First-principles data

Cu2InAlO4 (space group P-3m1) by GW (G0W0@PBEsol) => computed smallest direct gap 2.614 eV
tungsten mononitride (space group P63mc), biaxial ε_∥ = -1.2%, (0001) plane by SCAN => average volume per atom 11 A^3/atom; vs lab value: unstrained WN (P-6m2): volume 10.23 Å³/atom (diffraction)
La2CaMoO6 (space group R-3) by MACE-MPA-0 (machine-learned potential) => average volume per atom 15 A^3/atom
Hf3ZrV2 (space group Fd-3m) by PBE => unit cell dimension a 12.29 Å
W5Mo2C7 (space group Cm), uniaxially strained by +1.2% along [001] by PBE => electronic density of states near the Fermi level (within about 0.4 eV) 0.178 states/eV per atom, energy relative to the unstrained structure 2.977 meV atom⁻¹, σ (uniaxial, tension positive) 7.472 GPa
selenium (space group P3121), biaxial ε_∥ = -2.25%, (0001) plane by PBE+D3(BJ) => unit cell dimension a 3.974 Å, unit cell dimension c 5.197 Å, density ρ 5.534 g/cm³, average nearest-neighbor distance 2.453 Å, minimum distance from Se to its nearest neighbors 2.453 Å, maximum first-shell bond length around selenium 2.453 Å; vs lab value: unstrained Se (grey, P3121): density 4.8 g/cm³ (298 K); unstrained Se (hexagonal, P3121): a = 4.366, c = 4.959 Å (298 K)
Sn2SiGe3 (space group Imm2), biaxial ε_∥ = -1%, (001) plane by RPBE => computed band gap 0.0 eV
SmYFe17 (space group R3m) by PBE => unit cell dimension a 8.477 Å, unit cell dimension c 12.44 Å
ScInGa2O6 (space group R3), sheared by +3% between the [1-100] and [11-20] axes by PBEsol => energy relative to the unstrained structure 2.433 meV atom⁻¹, shear stress component 2.392 GPa
Hf3ZrN4 (space group Cmmm) by r²SCAN+D3(BJ)-ATM => electronic density of states near the Fermi level (within about 0.2 eV) 0.311 states/eV per atom, Hill-averaged shear modulus G_H 164.2 GPa, Hill-averaged Young's modulus 412.2 GPa, polycrystalline Poisson's ratio ν (Hill average) 0.255, polycrystalline P-wave velocity 6.408 km s⁻¹, transverse sound velocity v_t of the polycrystalline aggregate 3.673 km s⁻¹
aluminum arsenate (space group I-4), biaxial ε_∥ = -1.6%, (001) plane by MACE-MPA-0+D3(BJ) (machine-learned potential) => energy relative to the unstrained structure 0.714 meV atom⁻¹, average in-plane stress (σ_xx + σ_yy)/2 (tensile > 0) -0.424 GPa
In2GaAlO6 (space group P-6m2) by PBE => elastic stiffness coefficient c33 274.4 GPa, elastic stiffness coefficient c44 97.09 GPa, polycrystalline Poisson's ratio ν (Hill average) 0.303, polycrystalline P-wave velocity 6.833 km s⁻¹, transverse sound velocity v_t of the polycrystalline aggregate 3.634 km s⁻¹, θ_D from elastic constants 533.6 K
copper(I) bromide (space group Fm-3m) by optB88-vdW => bulk modulus 49 GPa; vs lab value: CuBr (F-43m): bulk modulus 36.6 GPa (powder, high-pressure neutron diffraction)
YAl2N3 (space group P3m1) by PBEsol => density ρ 4.020 g/cm³, average nearest-neighbor distance 1.948 Å, unit cell dimension a 3.266 Å, unit cell dimension c 8.266 Å, average of the 4 shortest interatomic distances from the Y site 2.178 Å
HfMo2N3 (space group P-6m2) by LDA (remark: doubtful: it includes the strain energy of another functional's geometry) => E − E(P-3m1 ordering) 16.68 meV atom⁻¹
CoSnH3 (space group Cmcm), uniaxially strained by +1.5% along [001] by PBE+D3(BJ) => electronic density of states near the Fermi level (within about 0.2 eV) 0.395 states/eV per atom, energy relative to the unstrained structure 0.496 meV atom⁻¹, σ (uniaxial, tension positive) 1.257 GPa